Simulation summary

[HSE06@PBE] ordered Ge0.5Si2.5N4 [No. 6], biaxially strained by -0.8% in the (010) plane: calculated smallest direct gap = 5.866 eV
[HSE06@PBE] Na2WO4 [Fd-3m], at 5 GPa: calculated smallest direct gap = 6.785 eV
[PBEsol0] Sn2SiGeS4Se4 [C2]: calculated smallest direct gap = 3.490 eV
[GW (G0W0@LDA)] cubic HfO2 [Fm-3m], at 4 GPa: calculated smallest direct gap = 5.585 eV; vs experiment: HfO2 (phase not stated) at ambient pressure: smallest direct gap = 5.9 eV
[HSE06@PBE] In2B3N3P2 [Cm], at 5 GPa: calculated smallest direct gap = 1.723 eV
[GW (G0W0@PBEsol)] ordered CsCl0.5Br0.5 [No. 123], biaxially strained by -1.5% in the (001) plane: calculated smallest direct gap = 7.240 eV
[HSE06] ordered Mg0.5Zn0.5O [No. 123], -1% [100] uniaxial strain: calculated smallest direct gap = 4.988 eV; vs experiment: Mg0.5Zn0.5O (alloy, P63mc): band gap = 4.5 eV (film)
[PBEsol] SnLiCsN2 [No. 115]: calculated smallest direct gap = 0.788 eV
[r2SCAN] ordered Sn0.25Si0.75O2 [No. 42], with the lattice vectors of GeSi3O8: calculated smallest direct gap = 4.079 eV
[GW (G0W0@PBE)] BSb [P63mc]: calculated smallest direct gap = 1.761 eV
[HSEsol] TiO2(B) [C2/m]: calculated smallest direct gap = 4.564 eV; vs experiment: TiO2 (anatase, I41/amd): smallest direct gap = 3.5 eV
[GW (G0W0@PBE)] Ba2ZrTiO6 [Fm-3m], at 10 GPa: calculated smallest direct gap = 3.868 eV